First-principles data

Formula; Symmetry; Case; Method; Result; measured
tetragonal lanthanum oxychloride; P4/nmm; single point on the r2SCAN geometry; an optimally tuned hybrid with spin-orbit coupling; calculated minimum vertical gap between the valence and conduction bands 6.27 eV; -
platinum diselenide; P-3m1; -; LAK; "cell length a 3.764 Å; c 5.893 Å"; a = 3.732, c = 5.072 Å (CdI2 type)
calcium pyrotantalate; C2; -; HSE06, corrected for spin-orbit coupling; formation energy -3.1 eV atom⁻¹; -
beta-AgI; P63mc; on the r2SCAN+rVV10 structure; CAM-B3LYP; calculated minimum vertical gap between the valence and conduction bands 5.13 eV; band gap = 2.8 eV (wurtzite, 300 K)
cesium hexafluorohafnate; P-3m1; -; vdW-DF2; "cell length a 6.508 Å; c 5.066 Å"; a = 6.39, c = 5 Å (diffraction)
monoclinic boron sulfide; -; -; DFT-LDA; V/N 18 A^3/atom; volume = 20.04 Å³/atom (diffraction)
CsCl-type AgLa; Pm-3m; -; AM05; "single-crystal elastic constant C33 65.3 GPa; single-crystal elastic constant C44 23.6 GPa; single-crystal elastic constant C66 23.6 GPa"; C44 = 20.9 GPa (270 K, elastic constant measurement)
iseite (Mo3Mn2O8); -; -; optB86b-vdW; "cell length a 5.794 Å; c 10.138 Å"; a = 5.797 Å (Zn2Mo3O8 type, hexagonal)
ZnMoO4; P-1; -; PBE+U; low-frequency dielectric constant 9; static permittivity = 8.67 (ceramic, microwave frequency)
sinoite (disilicon dinitride oxide); -; -; r2SCAN meta-GGA; compression modulus 135 GPa; -
YCd4O10B3; Cm; single point on the r2SCAN geometry; HISS; calculated minimum vertical gap between the valence and conduction bands 4.87 eV; -
monoclinic CaSi2O5; -; -; rVV10; calculated electronic band gap 4.7 eV; -
chalcopyrite copper aluminum diselenide; -; -; RPBE; calculated electronic band gap 0.8 eV; band gap = 2.5 eV (optical absorption and thermoreflectance)
CuAs2O4; P42/mbc; -; r²SCAN+U; calculated minimum vertical gap between the valence and conduction bands 2.28 eV; -
molybdenum diiodide; Cmce; -; r²SCAN+D4; "cell length a 16.038 Å; length of lattice vector b 12.684 Å; c 12.678 Å"; a = 15.803, b = 12.562, c = 12.562 Å (diffraction, on the paper's own axes)
iron phosphorus trisulfide; C2/m; -; r²SCANh; calculated minimum vertical gap between the valence and conduction bands 1.90 eV; -
cubic strontium fluoride; -; at the r2SCAN+D4 geometry; r2SCAN meta-GGA; ε_∞ 2.16; electronic permittivity = 2.07 (on a single crystal)
rhombohedral boron carbide; -; -; optB86b-vdW; "longitudinal acoustic velocity (v_L) 13.6 km/s; transverse acoustic velocity 8.39 km/s; Debye temperature 1407 K"; longitudinal speed of sound = 13.49 km/s (ceramic, hot pressed, 99.5% dense, ultrasonic), transverse speed of sound = 8.7 km/s (ceramic), Debye temperature = 1300 K (rhombohedral)
YNiC2; Amm2; -; r²SCAN+D4; formation energy -0.4 eV atom⁻¹; -
K2Mn(SO4)2·2H2O; P-1; -; r2SCAN meta-GGA; "cell length a 6.538 Å; length of lattice vector b 7.307 Å; c 10.673 Å; α 72.73 °; angle β between lattice vectors a and c 74.03 °; γ 69.87 °"; -
B2 CoHf; -; -; r²SCANh; V/N 16 A^3/atom; volume = 15.84 Å³/atom (diffraction)
D023 HfAl3; I4/mmm; -; revPBE+D3; "cell length a 3.935 Å; c 16.887 Å"; a = 3.98 Å (ZrAl3 type (DO23), slightly Al-rich)
ZnLa2BaO5; I4/mcm; -; r²SCANh; calculated minimum vertical gap between the valence and conduction bands 4.76 eV; -
MAX-phase V2GeC; -; -; AM05; "shear modulus of a randomly oriented polycrystal 113 GPa; polycrystalline elastic modulus E 286 GPa; effective isotropic Poisson ratio 0.261; single-crystal elastic constant C11 319 GPa; single-crystal elastic constant C12 129 GPa; single-crystal elastic constant C13 147 GPa"; -
orthorhombic PdS2; Pbca; -; HSEsol; calculated electronic band gap 1.3 eV; band gap = 0.8 eV (powder, upper end of quoted experimental range 0.7-0.8 eV)
tetragonal AuCsCl3 perovskite; I4/mmm; -; HSE06 hybrid DFT; V/N 33 A^3/atom; volume = 30.49 Å³/atom (diffraction)
infinite-layer NiLaO2; -; -; r²SCAN+D4; compression modulus 162 GPa; -
cadmium antimonide; Pbca; -; r²SCAN0; formation energy -0.2 eV atom⁻¹; formation enthalpy = -15.1 kJ/mol (298 K)
pyrite-type platinum diantimonide; -; -; r2SCAN meta-GGA; compression modulus 117 GPa; -
Au3Y; Pmmn; -; revPBE; V/N 21 A^3/atom; -
CaCuP2O7; P21/c; -; B3LYP; spin moment per Cu atom 0.77 μB; -
fcc iridium; Fm-3m; -; rVV10; cell length a 3.914 Å; a = 3.839 Å (fcc, synthetic)